Computed values

| compound | symmetry | case | method | remark | work function [eV] | experimental value |
|---|---|---|---|---|---|---|
| TiTaSi4 | F222 | (110) surface, 4.2 Å film | GGA-PBEsol | - | 3.95 | - |
| B2 CoFe | - | (110) face, 12.1 Å thick film | GGA-PBEsol | - | 4.25 | - |
| Mg1 Ni1 | Pm-3m, no. 221 | (110) face, 6.4 Å thick film | GGA-PBE | - | 4.10 | - |
| TiNbSi4 | Amm2 | (010) surface, 7.0 Å film | r²SCAN | - | 4.66 | - |
| WTe2 | Pmn21 | sheet, 1 layer | DFT-LDA | - | 4.64 | WTe2 (Pmn21): work function = 4.9 eV ((001) face, laser ARPES) |
| TaNb2C3 | I4/mmm | (001) surface, 20.2 Å film | PW91 | - | 3.75 | - |
| HfTaTe4 | - | sheet | GGA-PBEsol | - | 4.58 | - |
| 3R graphite (carbon) | - | ultrathin sheet, 1-layer slab | rVV10 | - | 4.28 | C (P63/mmc): work function = 4.8 eV (film, 7 layers, Kelvin probe force microscopy in ultra-high vacuum) |
| 1T-VS2 | P-3m1 | sheet, 2 layers | DFT-LDA | - | 5.76 | - |
| B3As2Sb | P3m1 | (11-20) surface, 5.2 Å film | HSEsol | - | 5.61 | - |
| Mo1 Se4 Ta1 | Pmmn, no. 59 | ultrathin sheet, number of layers: 2 | r2SCAN+rVV10 | - | 5.65 | - |
| Mo1 Si6 W2 | C222, no. 21 | (001) face, 6.6 Å thick film | GGA-PBEsol | - | 4.35 | - |
| Co1 Cu1 Ni1 | I4mm, no. 107 | (100) face, 6.2 Å thick film | r²SCAN | - | 4.39 | - |
| C1 Ge1 Si2 | P3m1, no. 156 | (11-20) face, 5.1 Å thick film | WC | - | 4.85 | - |
| tetragonal BaNi2As2 | I4/mmm | (101) surface, 11.5 Å film | GGA-PBEsol | - | 4.21 | - |
| C1 Ge3 Si3 Sn1 | Cm, no. 8 | (010) face, 9.5 Å thick film | rev-vdW-DF2 | - | 4.39 | - |
| Lu1 Ni1 P1 | F-43m, no. 216 | (110) face, 10.2 Å thick film | HSE | doubtful: the run may have ended in a false, metastable or unconverged electronic or spin state | 3.42 | - |
| MgCd | Pmma | (110) surface, 8.2 Å film | r²SCAN | - | 3.89 | - |
| MoSn2 | P6222 | (0001) surface, 4.9 Å film | optB88-vdW | - | 4.46 | - |
| TiNiSi2 | - | (100) film, about 8 Å thick (on the ordered crystal's own axes) | RPBE | - | 4.20 | - |
| ScAg | - | (110) film, about 10 Å thick, with Li for the outermost Sc | rev-vdW-DF2 | - | 3.56 | - |
| Co1 Fe1 P2 S6 | C2, no. 5 | ultrathin sheet, 1-layer slab | DFT-LDA | - | 5.04 | - |
| Fe1 Ru3 | P6₃/mmc, no. 194 | (0001) face, 6.2 Å thick film | GGA-PBEsol | doubtful | 5.14 | - |
| Au1 Pt1 | - | film with its surfaces parallel to the (110) planes, thickness ≈ 8 Å, Li substituted for the outermost Au | DFT-LDA | - | 4.29 | - |
| MoSiC2 | P3m1 | (11-20) surface, 4.7 Å film | vdW-DF | - | 4.55 | - |
| TiAs | P63/mmc | (11-20) surface, 5.5 Å film | GGA-PBE | - | 4.32 | - |
| Ba1 Sn1 | Cmcm, no. 63 | (001) face, 7.1 Å thick film | GGA-PBE | - | 2.78 | - |
| Ge2 Pb1 Sn1 | R3m, no. 160 | (11-20) face, 8.9 Å thick film | GGA-PBE | - | 4.24 | - |
| As2 Ca1 Co2 | - | film with its surfaces parallel to the (101) planes, with a thickness of about 11 Å, orientation given in the ordered crystal's own axes | GGA-PBE | doubtful | 4.51 | - |
| S1 Se5 Sn2 Ti1 | Cm, no. 8 | ultrathin sheet, 1-layer slab | PBE+D3(BJ) | doubtful | 5.59 | - |
| Z-phase NbCrN | - | (100) face, 7.5 Å thick film | GGA-PBEsol | doubtful: the cells may be in different spin or electronic states, so their differences needn't come from the stated change | 4.00 | - |
| D023 hafnium trialuminide | I4/mmm, no. 139 | (100) face, 5.9 Å thick film | GGA-PBE | - | 4.40 | - |